DFT results

According to GGA-PBEsol, Pd3Zn intermetallic [Pm-3m, #221] ((001) plane strained biaxially by +0.75%) (remark: without LO-TO splitting) has a highest optical phonon frequency at Γ of 230 cm-1.
At the r²SCAN level, ordered Mg0.4Cd0.2Zn0.4Se [I-4m2, #119] (lattice fixed to that of Mg2CdZn2S5) (remark: without LO-TO splitting) shows a highest optical phonon frequency at Γ of 397 cm-1.
According to SevenNet-l3i5 (machine-learned potential), In4NAs2Bi [I-4, #82] (remark: without LO-TO splitting) has a highest optical phonon frequency at Γ of 338 cm-1.
According to PET-MAD-S 1.6 (machine-learned potential), K4SeS5 [Cm] (remark: without LO-TO splitting) has a highest optical phonon frequency at Γ of 449 cm-1.
At the r²SCAN level, IrPt4 intermetallic [I4/m, #87] (ε = +2% along [110], all other strain components zero) (remark: without LO-TO splitting) shows a highest optical phonon frequency at Γ of 168 cm-1.
At the GGA-PBEsol level, Al2TeSSe [Cc] (remark: without LO-TO splitting) shows a highest optical phonon frequency at Γ of 459 cm-1.
At the vdW-DF2 level, VFeIrPt [Pmmm] (remark: doubtful; without LO-TO splitting) shows a highest optical phonon frequency at Γ of 188 cm-1.
According to SevenNet-l3i5 (machine-learned potential), Y3Ru2In intermetallic [P4/mmm, #123] ((110) plane strained biaxially by +2%, remaining dimensions unchanged) (remark: without LO-TO splitting) has a highest optical phonon frequency at Γ of 176 cm-1.
At the r²SCAN level, rutile SnO2 ((100) plane strained biaxially by +0.75%) (remark: without LO-TO splitting) shows a highest optical phonon frequency at Γ of 759 cm-1. As measured, unstrained SnO2 (rutile, P42/mnm) has a highest zone-centre phonon of 782 cm⁻¹ (single crystal, B2g, Raman active).
At the GGA-PBEsol level, LaYPt2 [Amm2] (+1.6% biaxial strain in the (001) plane) (remark: without LO-TO splitting) shows a highest optical phonon frequency at Γ of 155 cm-1.
According to HISS, ordered MgTe0.25Se0.75 [Pm-3m, #221] ((111) plane strained biaxially by -2%) (remark: without LO-TO splitting) has a highest optical phonon frequency at Γ of 288 cm-1.
At the rVV10 level, niobium tin sulfide (Nb2SnS6) [P-3m1, #164] (remark: without LO-TO splitting) shows a highest optical phonon frequency at Γ of 363 cm-1.
At the GGA-PBEsol level, Ta3MnRh4 intermetallic [I4/mmm, #139] (remark: without LO-TO splitting) shows a highest optical phonon frequency at Γ of 233 cm-1.
At the PET-OMat-S (machine-learned potential) level, strontium gold arsenide (SrAuAs) [P63/mmc, #194] (remark: without LO-TO splitting) shows a highest optical phonon frequency at Γ of 150 cm-1.
At the r²SCAN level, Y2ScPt6Pd3 intermetallic [C2/m, #12] (remark: without LO-TO splitting) shows a highest optical phonon frequency at Γ of 218 cm-1.
At the HSE level, Sr4Cd [Pm-3m] (remark: without LO-TO splitting) shows a highest optical phonon frequency at Γ of 140 cm-1.
At the GGA-PBEsol level, Sc2InAlN4 [C2/m] (-1.6% uniaxial strain along [100]) (remark: without LO-TO splitting) shows a highest optical phonon frequency at Γ of 654 cm-1.
According to HSE, HfNb2Mo intermetallic [P4/mmm, #123] (remark: without LO-TO splitting) has a highest optical phonon frequency at Γ of 226 cm-1.
At the PET-OMat-S (machine-learned potential) level, silver copper gallium oxide (AgCuGa2O4) [P-6m2, #187] (remark: without LO-TO splitting) shows a highest optical phonon frequency at Γ of 697 cm-1.
At the r²SCAN level, ordered Mg0.5Hg0.5C2N2S2 [I-4, #82] (remark: without LO-TO splitting) shows a highest optical phonon frequency at Γ of 2202 cm-1.
At the GGA-PBEsol level, Fr2MnI2Cl4 [I4/mmm] (+1% biaxial strain in the (001) plane) (remark: without LO-TO splitting) shows a highest optical phonon frequency at Γ of 339 cm-1.
According to GGA-PBEsol, Y2ZnIn [P4/mmm] (+1.2% uniaxial strain along [001]) (remark: without LO-TO splitting) has a highest optical phonon frequency at Γ of 152 cm-1.
According to DFT-LDA, fluorite ZrO2 (remark: without LO-TO splitting) has a highest optical phonon frequency at Γ of 592 cm-1. Experimentally, ZrO2 (monoclinic, P21/c) has a highest zone-centre phonon of 757 cm⁻¹ (highest Raman-active mode, Raman spectroscopy).
At the GGA-PBEsol level, RuAl5 [P-62m] (remark: without LO-TO splitting) shows a highest optical phonon frequency at Γ of 397 cm-1.
According to vdW-DF3-opt1, HfSe [I41md] (remark: without LO-TO splitting) has a highest optical phonon frequency at Γ of 223 cm-1.
At the SOGGA level, delafossite AgInO2 (+1% [11-20] uniaxial strain) (remark: without LO-TO splitting) shows a highest optical phonon frequency at Γ of 602 cm-1. As measured, unstrained AgInO2 (3-layer polytype, R-3m) has a highest zone-centre phonon of 614 cm⁻¹ (powder, Raman).
At the PET-MAD-S 1.6+D3(BJ) (machine-learned potential) level, ZnAl2GeN4 [Pm, #6] (lattice fixed to that of ZnAl2SnN4) (remark: without LO-TO splitting) shows a highest optical phonon frequency at Γ of 761 cm-1.
According to GGA-PBEsol, SrMg2InSn intermetallic [I4mm, #107] (shear strain of +5.4% between the [110] and [001] directions) (remark: without LO-TO splitting) has a highest optical phonon frequency at Γ of 238 cm-1.
At the HSE06+D3(BJ) level, hafnium zirconium tin sulfide (HfZrSnS6) [R3, #146] (under 2 GPa pressure) (remark: without LO-TO splitting) shows a highest optical phonon frequency at Γ of 355 cm-1.
At the MACE-MPA-0 (machine-learned potential) level, titanium cobalt phosphide (TiCo2P2) [P-3m1, #164] (remark: without LO-TO splitting) shows a highest optical phonon frequency at Γ of 397 cm-1.
At the PET-OMAD-S (machine-learned potential) level, Cu3AsS4 [P-43m, #215] (remark: without LO-TO splitting) shows a highest optical phonon frequency at Γ of 318 cm-1.
At the GGA-PBEsol level, TiAgF6 [P-1] (+1.5% biaxial strain in the (001) plane, other dimensions held) (remark: without LO-TO splitting) shows a highest optical phonon frequency at Γ of 618 cm-1.